Simulation summary

compound; symmetry; expt.; functional; remark; result
orthorhombic CuHfNaSe₃; Pnma, No. 62; CuHfNaSe3 (P21/m): band gap 1.3 eV (powder, diffuse reflectance); HSE; -; "theoretical least direct gap 1.13 eV; theoretical band gap with spin-orbit coupling 1.11 eV"
TbCuW2O8; P-1; -; HSE; 4f levels left out; "theoretical least direct gap 2.78 eV; theoretical band gap with spin-orbit coupling 2.67 eV"
tetragonal Se₄SiZn₂; I4̄, No. 82; -; HSE; -; theoretical least direct gap 2.82 eV
tetragonal ordered ZnSe₀.₂S₀.₈; I4̄m2, No. 119; -; HSE; -; theoretical least direct gap 3.11 eV
tetragonal ordered AgTa₀.₅Nb₀.₅O₃; P4/mmm, No. 123; -; HSE; -; "theoretical least direct gap 3.07 eV; theoretical band gap with spin-orbit coupling 2.80 eV; density 7.86 g/cm³; energy above competing phases 41 meV/atom"
triclinic GeK₂Se₃; P1̄, No. 2; -; HSE; -; "theoretical least direct gap 2.76 eV; theoretical band gap with spin-orbit coupling 2.60 eV"
chalcopyrite As₂BeSi; -; -; HSE; -; "theoretical least direct gap 1.66 eV; theoretical band gap with spin-orbit coupling 1.56 eV"
monoclinic La₂O₇Si₂; C2/m, No. 12; -; HSE; -; theoretical least direct gap 6.34 eV